Relaxed structures from a DFT study of Bi on La's site in LaAlO3 (R-3c)

They can include metastable forms and reference structures, such as a clean host or a free molecule. Learned potentials proposed many of the starting structures, and made any amorphous part.

A periodic cell (Al16BiLa15O48), relaxed in DD-RSH-CAM with forces of up to 0.12 eV/Å left:
80
Lattice="-5.3688 3.0997 8.7405 -5.3688 -3.0997 -8.7405 0 -6.1993 8.7405" pbc="T T T"
Bi -5.377 -3.185 -5.517
Al -2.695 -1.557 -4.373
O -5.171 -4.63 -3.313
O -6.799 -2.469 -3.262
O -4.089 -2.141 -3.231
Al -5.36 -3.103 -2.197
La -5.36 -6.204 -1.093
O -6.623 -4.057 -1.117
O -3.937 -3.742 -1.097
La -8.046 -1.561 -1.101
O -5.555 -1.579 -1.064
La -2.685 -1.557 -1.1
Al -10.734 -0.001 -0.002
Al -5.366 -0.007 -0.003
O -5.17 -7.727 1.053
O -6.793 -5.573 1.098
O -4.106 -5.253 1.108
O -7.868 -3.084 1.06
La -5.368 -3.11 1.089
O -2.484 -3.084 1.073
O -9.5 -0.924 1.122
O -4.112 -0.93 1.096
O -6.802 -0.602 1.113
O -1.42 -0.59 1.121
Al -5.358 -6.218 2.187
Al -8.05 -1.561 2.188
Al -2.685 -1.551 2.183
O -6.615 -7.179 3.248
O -3.915 -6.803 3.272
La -8.041 -4.663 3.278
O -5.557 -4.676 3.297
La -2.688 -4.672 3.28
O -9.293 -2.529 3.26
O -3.921 -2.514 3.264
O -6.614 -2.181 3.268
O -1.213 -2.139 3.259
O -8.272 -0.029 3.305
La -5.359 -0.005 3.276
O -2.891 -0.03 3.304
Al -10.726 -3.106 4.369
Al -5.363 -3.109 4.371
Al -2.673 1.535 4.364
O -7.862 -6.186 5.427
La -5.367 -6.227 5.446
O -2.483 -6.186 5.44
O -5.174 -1.541 5.437
O -9.485 -4.028 5.474
O -4.115 -4.033 5.468
O -6.797 -3.702 5.476
O -1.428 -3.694 5.465
La -8.057 -1.552 5.456
La -2.68 -1.553 5.459
O -6.791 0.622 5.458
O -4.104 0.941 5.484
Al -8.047 -4.659 6.554
Al -2.682 -4.656 6.551
Al -5.366 -0.01 6.553
O -9.302 -5.618 7.63
O -3.936 -5.61 7.629
O -6.616 -5.292 7.635
O -1.246 -5.286 7.636
La -5.364 -3.115 7.641
O -6.625 -0.957 7.625
O -3.937 -0.642 7.641
O -8.235 -3.128 7.672
O -2.865 -3.127 7.668
O -5.554 1.523 7.677
Al -8.047 -1.558 8.738
Al -2.681 -1.561 8.736
La -8.06 -4.66 9.833
La -2.678 -4.654 9.835
O -5.177 -4.641 9.807
O -6.793 -2.476 9.835
O -4.105 -2.16 9.85
La -5.369 -0.021 9.825
Al -5.367 -3.109 10.921
O -6.626 -4.064 11.994
O -3.935 -3.739 12.01
O -5.559 -1.568 12.035
La -5.364 -3.113 14.201

A periodic cell (Al16BiLa15O48, charge -1, net moment 1 μB), relaxed in DD-RSH-CAM with forces of up to 0.12 eV/Å left:
80
Lattice="-5.3688 3.0997 8.7405 -5.3688 -3.0997 -8.7405 0 -6.1993 8.7405" pbc="T T T"
Bi -5.364 -3.1 -5.461
O -5.346 -4.532 -3.45
O -6.779 -2.289 -3.16
O -4.02 -2.123 -3.168
Al -5.347 -3.102 -2.196
O -3.936 -3.958 -1.252
La -5.356 -6.205 -1.087
O -6.614 -4.052 -1.11
La -8.044 -1.555 -1.101
La -2.671 -1.557 -1.097
O -5.394 -1.668 -0.955
Al -5.366 -0.006 -0.012
O -8.05 -2.997 0.937
O -2.712 -3.017 0.93
O -5.349 -7.657 0.959
O -1.503 -0.665 0.981
O -4.136 -5.269 1.07
La -5.36 -3.105 1.089
O -6.814 -0.618 1.062
O -6.808 -5.392 1.238
O -4.144 -0.755 1.214
O -9.485 -0.726 1.248
Al -5.35 -6.205 2.191
Al -2.692 -1.563 2.176
Al -8.044 -1.542 2.187
O -3.835 -6.878 3.144
O -1.338 -2.513 3.129
O -6.63 -2.395 3.12
O -6.599 -7.165 3.269
La -2.683 -4.652 3.28
La -8.048 -4.648 3.272
O -9.304 -2.475 3.273
O -3.97 -2.504 3.255
La -5.358 0.002 3.27
O -5.406 -4.761 3.426
O -7.907 -0.094 3.422
O -2.835 -0.114 3.405
Al -5.372 -3.103 4.366
Al -0.001 -3.097 4.362
Al -2.677 1.539 4.355
O -8.021 -6.092 5.308
O -2.625 -6.081 5.34
O -5.355 -1.444 5.31
La -5.342 -6.229 5.447
La -8.05 -1.526 5.442
La -2.667 -1.538 5.43
O -6.798 -3.693 5.467
O -1.409 -3.696 5.492
O -4.09 0.951 5.476
O -9.471 -3.814 5.613
O -4.104 -3.832 5.597
O -6.753 0.842 5.615
Al -8.033 -4.646 6.556
Al -2.667 -4.648 6.562
Al -5.348 -0.001 6.553
O -6.593 -5.474 7.482
O -1.217 -5.454 7.505
O -3.92 -0.839 7.481
O -3.922 -5.594 7.646
La -5.359 -3.102 7.64
O -6.61 -0.935 7.648
O -9.281 -5.589 7.654
O -8.036 -3.22 7.811
O -2.692 -3.22 7.807
O -5.333 1.439 7.798
Al -8.051 -1.56 8.739
Al -2.686 -1.558 8.732
Al -5.366 3.091 8.745
O -5.357 -4.548 9.687
La -2.661 -4.679 9.844
O -4.128 -2.148 9.822
La -8.065 -4.653 9.871
La -5.38 0.024 9.857
O -6.798 -2.275 9.985
Al -5.354 -3.092 10.925
O -3.903 -3.897 11.86
O -6.571 -4.017 12.036
O -5.335 -1.655 12.175
Al -8.027 -4.64 13.114
La -5.357 -3.105 14.203

A periodic cell (Al16BiLa15O48, charge -2, net moment 2 μB), relaxed in DD-RSH-CAM with forces of up to 0.14 eV/Å left:
80
Lattice="-5.3688 3.0997 8.7405 -5.3688 -3.0997 -8.7405 0 -6.1993 8.7405" pbc="T T T"
Bi -5.289 -3.016 -5.472
O -5.185 -4.693 -3.217
O -6.816 -2.325 -3.144
O -3.968 -2.124 -3.066
Al -5.361 -3.104 -2.179
O -6.7 -4.054 -1.172
La -5.374 -6.185 -1.12
O -4.003 -3.825 -1.062
La -8.047 -1.552 -1.099
La -2.674 -1.542 -1.07
O -5.534 -1.63 -0.96
Al -2.689 -4.654 0.004
Al -5.372 0.001 0
O -5.215 -7.596 0.872
O -9.33 -0.874 0.935
O -7.856 -3.041 1.016
O -2.525 -3.038 0.983
O -1.451 -0.639 1.044
O -6.749 -5.462 1.082
La -5.365 -3.098 1.087
O -4.064 -0.811 1.099
O -4.067 -5.217 1.18
O -6.717 -0.583 1.222
Al -5.368 -6.188 2.168
Al -8.055 -1.56 2.182
Al -2.674 -1.553 2.183
O -6.747 -7.09 3.148
O -9.36 -2.552 3.171
O -4.05 -2.493 3.151
O -3.907 -6.757 3.283
La -8.062 -4.67 3.268
La -2.671 -4.631 3.275
O -1.427 -2.464 3.285
O -6.703 -2.273 3.308
La -5.367 -0.015 3.284
O -5.573 -4.706 3.364
O -8.206 -0.086 3.392
O -2.874 -0.079 3.372
Al -5.369 -3.104 4.372
Al -0.003 -3.099 4.367
Al -2.682 1.543 4.366
O -7.878 -6.12 5.348
La -5.358 -6.274 5.409
O -2.471 -6.143 5.377
O -9.397 -3.939 5.436
O -4.04 -3.944 5.431
O -5.158 -1.492 5.374
La -2.612 -1.522 5.421
O -6.716 0.702 5.438
La -8.078 -1.545 5.458
O -4.062 0.962 5.542
O -6.719 -3.683 5.586
O -1.357 -3.718 5.573
Al -2.685 -4.66 6.544
Al -5.36 -0.008 6.548
Al -8.051 -4.654 6.552
O -9.392 -5.605 7.504
O -4.02 -5.61 7.527
O -6.691 -0.973 7.537
O -1.326 -5.377 7.631
La -5.369 -3.103 7.646
O -6.704 -5.394 7.659
O -2.874 -3.175 7.742
O -4.002 -0.715 7.659
O -5.543 1.476 7.709
O -8.227 -3.179 7.75
Al -0.006 -6.195 8.726
Al -2.692 -1.544 8.742
O -5.181 -4.566 9.71
La -2.658 -4.664 9.832
O -6.748 -2.381 9.836
La -8.115 -4.675 9.873
O -4.062 -2.126 9.929
La -5.372 0.073 9.874
Al -5.371 -3.107 10.919
O -6.673 -4.091 11.909
O -4.008 -3.85 12.007
O -5.517 -1.658 12.132
Al -8.043 -4.643 13.121
La -5.365 -3.096 14.198

A periodic cell (Al16BiLa15O48, charge -2), relaxed in DD-RSH-CAM:
80
Lattice="-5.3688 3.0997 8.7405 -5.3688 -3.0997 -8.7405 0 -6.1993 8.7405" pbc="T T T"
Bi -5.357 -3.101 -5.481
O -5.335 -4.56 -3.405
O -6.771 -2.296 -3.176
O -3.969 -2.115 -3.088
Al -5.339 -3.106 -2.192
O -3.94 -3.965 -1.232
La -5.356 -6.205 -1.096
O -6.621 -4.053 -1.111
La -8.042 -1.554 -1.095
La -2.662 -1.57 -1.1
O -5.418 -1.672 -0.961
Al -5.366 -0.007 -0.02
O -8.05 -3.004 0.939
O -2.722 -3.035 0.941
O -1.549 -0.699 0.891
O -5.351 -7.672 0.978
O -6.815 -0.62 1.046
O -4.148 -5.28 1.063
La -5.356 -3.097 1.093
O -6.81 -5.398 1.228
O -4.155 -0.778 1.196
O -9.464 -0.746 1.206
Al -5.354 -6.199 2.2
Al -2.686 -1.557 2.178
Al -8.031 -1.54 2.183
O -1.395 -2.588 3.148
O -6.639 -2.409 3.116
O -3.806 -6.787 3.167
O -6.629 -7.119 3.267
La -8.044 -4.649 3.271
La -2.68 -4.647 3.291
O -9.312 -2.453 3.274
O -3.989 -2.496 3.252
La -5.362 0.005 3.256
O -5.424 -4.748 3.422
O -7.8 -0.097 3.415
O -2.927 -0.093 3.388
Al -5.376 -3.099 4.368
Al -0.009 -3.096 4.369
O -8.015 -6.092 5.318
O -5.349 -1.444 5.309
La -5.333 -6.26 5.429
O -2.605 -6.085 5.36
La -8.066 -1.51 5.429
La -2.639 -1.52 5.398
O -6.804 -3.68 5.47
O -1.406 -3.697 5.509
O -4.075 0.958 5.486
O -9.465 -3.822 5.609
O -4.106 -3.84 5.594
O -6.732 0.844 5.609
Al -5.341 -0.005 6.55
Al -8.026 -4.643 6.561
Al -2.668 -4.649 6.568
O -6.581 -5.468 7.472
O -1.199 -5.433 7.505
O -3.912 -0.841 7.47
O -3.919 -5.598 7.647
La -5.359 -3.103 7.641
O -6.612 -0.933 7.647
O -9.279 -5.585 7.656
O -8.041 -3.227 7.821
O -2.703 -3.227 7.816
O -5.324 1.437 7.786
Al -8.048 -1.57 8.744
Al -2.692 -1.561 8.728
Al -5.37 3.084 8.735
O -5.346 -4.552 9.693
O -4.136 -2.136 9.82
La -8.096 -4.67 9.903
La -2.65 -4.698 9.86
La -5.386 0.055 9.882
O -6.8 -2.281 9.984
Al -5.357 -3.084 10.922
O -3.909 -3.871 11.867
O -6.569 -3.996 12.04
O -5.323 -1.645 12.174
Al -2.681 -4.656 13.089
Al -8.034 -4.646 13.114
La -5.37 -3.102 14.198

A periodic cell (Al16BiLa15O48), relaxed in DD-RSH-CAM with forces of up to 0.14 eV/Å left:
80
Lattice="-5.3688 3.0997 8.7405 -5.3688 -3.0997 -8.7405 0 -6.1993 8.7405" pbc="T T T"
Al -5.369 -3.105 -8.727
Bi -5.294 -3.148 -5.393
Al -8.04 -1.565 -4.373
O -5.183 -4.624 -3.318
O -4.148 -2.16 -3.308
O -6.822 -2.484 -3.242
Al -5.366 -3.103 -2.181
La -5.361 -6.212 -1.082
O -6.595 -4.058 -1.085
O -3.912 -3.726 -1.12
La -8.05 -1.562 -1.091
O -5.538 -1.567 -1.077
La -2.671 -1.549 -1.083
Al -5.365 -0.005 0.005
O -1.466 -0.625 1.048
O -5.195 -7.737 1.069
O -6.813 -5.585 1.126
O -4.128 -5.267 1.077
O -7.873 -3.094 1.078
La -5.365 -3.113 1.093
O -2.509 -3.105 1.095
O -9.507 -0.934 1.128
O -4.135 -0.943 1.116
O -6.819 -0.606 1.097
Al -5.359 -6.219 2.192
Al -8.051 -1.565 2.186
Al -2.67 -1.546 2.188
O -6.586 -7.162 3.301
O -3.897 -6.804 3.255
La -8.041 -4.662 3.276
O -5.533 -4.663 3.288
La -2.683 -4.663 3.279
O -9.279 -2.518 3.286
O -3.909 -2.499 3.296
O -6.602 -2.17 3.263
O -1.209 -2.148 3.251
O -8.285 -0.023 3.302
La -5.349 -0.003 3.277
O -2.88 -0.014 3.287
Al -2.683 -7.746 4.373
Al -10.731 -3.107 4.367
Al -5.361 -3.107 4.375
O -1.442 -3.703 5.448
O -7.882 -6.197 5.453
La -5.376 -6.209 5.458
O -2.505 -6.199 5.457
O -9.5 -4.027 5.493
O -4.127 -4.036 5.487
O -6.809 -3.72 5.453
La -8.043 -1.566 5.473
O -5.196 -1.551 5.457
La -2.683 -1.557 5.46
O -6.823 0.609 5.482
O -4.127 0.932 5.453
Al -8.046 -4.658 6.56
Al -2.679 -4.655 6.559
Al -5.363 -0.009 6.558
O -6.601 -5.281 7.631
O -1.226 -5.278 7.62
O -3.913 -0.634 7.626
O -9.286 -5.599 7.664
O -3.917 -5.6 7.661
O -8.216 -3.115 7.66
La -5.351 -3.108 7.657
O -2.848 -3.118 7.664
O -6.601 -0.946 7.663
O -5.528 1.535 7.658
Al -8.045 -1.557 8.743
Al -2.679 -1.56 8.743
La -8.066 -4.659 9.84
La -2.665 -4.668 9.849
O -5.184 -4.647 9.824
O -4.128 -2.159 9.826
La -5.374 -0.003 9.841
O -6.813 -2.489 9.856
Al -5.363 -3.11 10.925
O -6.604 -4.064 12.027
O -3.912 -3.725 11.999
O -5.546 -1.566 12.032
La -5.364 -3.111 14.208
